Li5NpS6 in C2/m was studied in r2SCAN, where its Np–S nearest-neighbor distance equals 2.52 Å and its Li–S nearest-neighbor distance equals 2.57 Å. Within r2SCAN+rVV10, LaPuNBr3 in C2/m is found to have a formation enthalpy of -2.0 eV atom⁻¹. Within r2SCAN, WMn2P12 in C2/c is found to have a V_zz at the W nucleus of -11.8 ×10²¹ V/m², a η of the EFG at W of 0.13, a V_zz at the Mn nucleus of -5.32 ×10²¹ V/m², a η of the EFG at Mn of 0.86, a Mn NQCC (absolute value) of 42.5 MHz and a frequency of the uppermost Mn NQR line of 11.5 MHz. RbLiWBr6 in C2/c was studied in r2SCAN+U+rVV10, where its W–Br nearest-neighbor distance equals 2.54 Å, its Li–Br nearest-neighbor distance equals 2.68 Å and its Rb–Br nearest-neighbor distance equals 3.36 Å. Within r2SCAN+rVV10 shifted to the HSE06 gap, C18H16N2S2 in P21/c is found to have a n_∞ of 1.88, an electronic dielectric constant of 3.53, an index of refraction n for 589 nm light of 1.94, a Δn (long-wavelength limit) of 0.385, a 589 nm birefringence of 0.440 and an Abbe number of 19. PbTaSe2 in P-6m2 was studied in r2SCAN (remark: metallic, and in good metals electrons carry most of the heat), where its K/G equals 2.73, its longitudinal sound velocity equals 3.25 km s⁻¹, its v_t equals 1.61 km s⁻¹, its average acoustic velocity equals 1.81 km s⁻¹, its Debye temperature equals 185 K and its minimum phonon thermal conductivity equals 0.43 W m-1 K-1. Measurements on it find a Debye temperature of 144 K (single crystal, calorimetric, low-temperature heat capacity). Within r2SCAN+U+rVV10, RbPuTiCl6 in C2/c is found to have a cell volume per atom of 32 Å³ per atom. Within r2SCAN shifted to the HSE06 gap, Ra2AcRuO6 in C2/m is found to have a real part of the refractive index for E ∥ b at 589 nm of 2.32, a refractive index for 589 nm light polarised parallel to the c-axis of 2.32 and a refractive index n at 589 nm for polarisation normal to (100) of 2.35.